silicon carbide (SiC) (Fm-3m), in the unit cell of GeC
functional: DFT-LDA
DOS near EF (about ±0.2 eV): 0.293 states/eV per atom
average vF: 6.064 10⁵ m/s
elastic modulus C11: 80.03 GPa
elastic modulus C12: 97.10 GPa
elastic modulus C44: 193.8 GPa

aluminum antimonide (AlSb) (Pmmn), (100) biaxial strain, ε = +1.6%
functional: r²SCAN
remark: doubtful: differences from other cells or methods may come from unequal k-meshes, smearings or other settings; without LO-TO splitting
highest optical phonon frequency at Γ: 171 cm-1
measured: unstrained AlSb (F-43m): highest zone-centre phonon 319 cm⁻¹ (infrared reststrahlen reflectivity)

normal spinel magnesium gallate, ε_biax = +4.5% in the (001) plane, all other strains zero
functional: DFT-LDA
mean distance to the closest neighbouring atom: 2.001 Å
shortest bond length from Mg to its first coordination sphere: 2.031 Å
first-shell Mg bond distance (max.): 2.031 Å

HfZr2S6, sheet
functional: HSE06@PBE
CBM depth below vacuum: 4.82 eV